crystal & symmetry & case & method & result & experiment \\
\hline
CuAu-type copper indium sulfide & - & - & HSE12s & calculated minimum direct energy gap 1.352 eV & CuInS2 (chalcopyrite, I-42d): band gap 1.53 eV (single crystal, 300 K, spectroscopic ellipsometry) \\
Pd5 Sn7 & #107 & -1.5% uniaxial deformation along [100] & PET-OMat-S (machine-learned potential) & strain-induced change in total energy 1.275 meV per atom; uniaxial normal stress (compression negative) -1.299 GPa & - \\
BiSF & P63mc & - & PET-MAD-S 1.6 (machine-learned potential) & E_f -1.37 eV/atom & - \\
Al1 Cr1 S3 & #36 & - & rVV10 & G_Hill 23.77 GPa; aggregate Young's modulus Y (VRH) 61.02 GPa; largest atomic spin magnetic moment 2.797 μ_B; Poisson's ratio (Voigt–Reuss–Hill average) 0.283 & - \\